Simulation summary

r2SCAN+rVV10 run on 1T-FeTe₂ finished: volume = 24.6 Å³/atom [experimental value: FeTe2 (Pnnm): volume 21.44 Å³/atom (diffraction)]